Formula; Symmetry; System; Functional; Remark; Result; expt.
HfTiSb; P4/nmm; Bi substituting for Sb, 1 in 8; PET-OMAD-S (machine-learned potential); -; substitution energy 1.09 eV; -
trigonal TiMoAlN; P-3m1; neutral antisite Al on the Ti sublattice, 32-atom cell; r2SCAN+SOC; -; density of states within about 0.4 eV of the Fermi level 0.586 states/eV per atom; -
monoclinic YAgSSe (100); P21; 12.5 Å film; LDA; doubtful: it includes the strain energy of another functional's geometry; surface energy 0.60 J/m2; -
monoclinic Y3Sc7 (010); C2/m; 7.0 Å film; r2SCAN; -; surface energy 1.13 J/m2; -
GeSb2Te4; R3m; W substituting for Sb (site 2 of 2), 1 in 8; rVV10; -; "net spin moment of the cell 3 μB; largest spin moment on one atom 1.735 μB"; -
rhombohedral Ag3TaSSe3; R3m; neutral Ag vacancy, 32-atom cell, from the pure elements; r2SCAN; -; formation energy 0.95 eV; -
tetragonal Ag5PO4Te; P4/nmm; substitutional Bi on the Te site, 1 in 4; PBEsol; -; calculated gap between filled and empty levels 0.000 eV; -
hexagonal ZnTe; P63mc; substitutional Hg on the Zn site, 1 in 18; r2SCAN; -; "calculated widest gap near the Fermi level 1.639 eV; calculated gap between filled and empty levels 1.639 eV"; ZnTe (P63mc): band gap = 2.3 eV (nanostructure, micro-photoluminescence of single nanowires at room temperature)
monoclinic Ga2Al5P5As2; Cm; -; PBEsol; -; "shear modulus (Hill average) 45.31 GPa; Young's modulus (Hill average) 114.8 GPa; Poisson's ratio (Hill average) 0.267; Vickers hardness (empirical estimate) 6.842 GPa"; -
W2Mo3S9Se; -; N substituting for S (site 8 of 9) in a sheet, 5.56% N; PBEsol; doubtful; "net spin moment of the cell 0.333 μB; largest spin moment on one atom 0.073 μB"; -
orthorhombic TaMo2W6; Imm2; -; EAM (force field); -; bulk modulus 279 GPa; -
Ta2Nb3CN4; P-6m2; Zr substituting for Nb (site 2 of 2), 1 in 12; HSE06; -; density of states within about 0.4 eV of the Fermi level 0.305 states/eV per atom; -